DFT results

Formula; Space group; System; Theory; Remark; Result; measured
InN; -; -; GGA-PBE; -; ΔE_f 0.1 eV per atom; formation enthalpy -4.1 kcal/mol, or -0.0889 eV/atom (298.15 K)
Cu5ZnP2BiAs; Amm2; -; PET-MAD-S 1.6 (machine-learned potential); -; ΔE_f 0.2 eV per atom; -
Pb2ZrSnO6; P4mm; -; GGA-PBEsol; -; electron band mass 0.34 mₑ; -
Hf2GeSiTe2; P-4m2; ε_biax = +2% in the (001) plane; optB88-vdW; doubtful; density of states N(E) averaged over approximately E_F ± 0.2 eV 0.222 states/eV per atom; -
Na4TiP2O9; Cmme; -; HSEsol; -; theoretical band gap 4.5 eV; -
Fe2PCl; -; atomically thin sheet, uniaxial ε = -1% along the shortest lattice translation; LDA (VWN); -; theoretical band gap 0.0 eV; -
NiFeO3; R32; -; revPBE; -; magnetic moment 0.0 Bohr magnetons per atom; -
RbKCl2; P4/mmm; [100] axis strained uniaxially by +1.5%; PBE+D3(BJ); without LO-TO splitting; highest optical phonon frequency at Γ 149 cm⁻¹; -
Ta4Ge3C; P-43m; -; SCAN; -; ΔE_f 0.7 eV per atom; -
Ta3VS10; P-4; -; PET-MAD-S 1.6 (machine-learned potential); without LO-TO splitting; highest optical phonon frequency at Γ 485 cm⁻¹; -
BaTiNi2Sb2; R3m; -; MACE-MPA-0 (machine-learned potential); -; V/N 23 A^3/atom; -
Mg2SnSiN4; I-4; -3% biaxial strain in the (001) plane; TPSS; -; electron band mass 0.25 mₑ; -
SiO2; Fddd; ε_biax = +1% in the (001) plane; BLYP; -; V/N 14 A^3/atom; unstrained SiO2 (P3221): volume 13.03 Å³/atom (diffraction)
omeiite (OsAs2); Pnnm; -; PET-MAD-S 1.6 (machine-learned potential); -; V/N 17 A^3/atom; volume 16.66 Å³/atom (298 K, diffraction)
PbTiO3; Amm2; -; r2SCAN meta-GGA; -; theoretical band gap 2.2 eV; -
CoCuAl5; Cm; -; LAK; doubtful: it includes the strain energy of another functional's geometry; ΔE_f -0.1 eV per atom; -
TiCu; P4/mmm; -; r2SCAN meta-GGA; doubtful: it includes the strain energy of another functional's geometry; total energy with respect to the C2/m structure -111.6 meV per atom; -
InP; -; [111] axis strained uniaxially by -1%; GGA-PBEsol; -; "a-axis length 5.869 Å; density ρ 4.791 g/cm^3; ⟨d_NN⟩ 2.535 Å; shortest center-to-vertex distance in the P coordination polyhedron 2.535 Å; largest P–ligand distance in the first coordination shell 2.543 Å; ⟨ε_⊥⟩ 0.238 %"; "unstrained InP (cubic, F-43m): a = 5.869 Å; unstrained InP (zincblende, F-43m): density 4810 kg/m³ (298 K)"
PtIrSi; F-43m; -; GGA-PBEsol; -; "isotropic aggregate V_S 2.511 km s⁻¹; Debye temperature Θ_D from the average sound velocity 341.6 K"; -
Cu3TaSe3S; R3m; ε_biax = +1% in the (11-20) plane; GGA-PBEsol; -; V/N 22 A^3/atom; -
CoIn3Cu2; P4mm; pressurized to 1.5 GPa; GGA-PBE; -; "a-axis length 3.081 Å; cell parameter along the c axis 11.31 Å; density ρ 8.207 g/cm^3; ⟨d_NN⟩ 2.692 Å; avg. NN distance at the In site (12 neighbors) 3.152 Å"; -
4H-SiC; P63mc; ε_biax = +3% in the (0001) plane; TASK; -; electron band mass 0.32 mₑ; unstrained SiC (4H, P63mc): electron mass 0.36 m_e (conductivity)
SnVS2Se2; -; atomically thin sheet; HSE06 hybrid DFT; doubtful: this k-mesh is coarse for a metal; E_vac − E_F 6.1 eV; -
SrSnO3; Imma; ε_biax = -4.5% in the (001) plane; PET-OMat-S (machine-learned potential); -; "strain energy per atom 49.49 meV per atom; average of the two in-plane principal stresses (tension taken as positive) -13.79 GPa"; -
AuAg9In2; P4/mmm; -; GGA-PBEsol; doubtful; density of states N(E) averaged over approximately E_F ± 0.4 eV 0.254 states/eV per atom; -
SnGeSe2; Pmn21; +1.6% biaxial strain in the (010) plane; DFT-LDA; -; "direction-averaged hole mass m_h (harmonic mean) 0.218 mₑ; strain energy per atom 3.453 meV per atom; average of the two in-plane principal stresses (tension taken as positive) 1.411 GPa"; -
SnSSe; -; atomically thin sheet; r2SCAN meta-GGA; doubtful; E_vac − E_VBM 6.4 eV; -
SiH; P-3m1; -3% biaxial strain parallel to (0001), zero out-of-plane strain; PET-MAD-S 1.6+D3(BJ) (machine-learned potential); -; "strain energy per atom 13.10 meV per atom; average of the two in-plane principal stresses (tension taken as positive) -4.444 GPa"; -
B2 FeAl; -; +2% uniaxial deformation along [001], cell otherwise fixed; GGA-PBEsol; -; wavenumber of the lowest-lying optical phonon at the Brillouin zone centre (negative if imaginary) 346.7 cm⁻¹; -
GeSiN2O; Cm; [001] axis strained uniaxially by +2.4%; GGA-PBEsol; -; "largest Si–ligand distance in the first coordination shell 1.747 Å; ⟨ε_⊥⟩ -0.275 %"; -
rhombohedral Bi2Se3; R-3m; -; MACE-MPA-0+D3(BJ) (machine-learned potential); -; wavenumber of the lowest-lying optical phonon at the Brillouin zone centre (negative if imaginary) 42.53 cm⁻¹; -
Cr3TaCN3; P3m1; -; PET-OMat-S (machine-learned potential); without LO-TO splitting; highest optical phonon frequency at Γ 703 cm⁻¹; -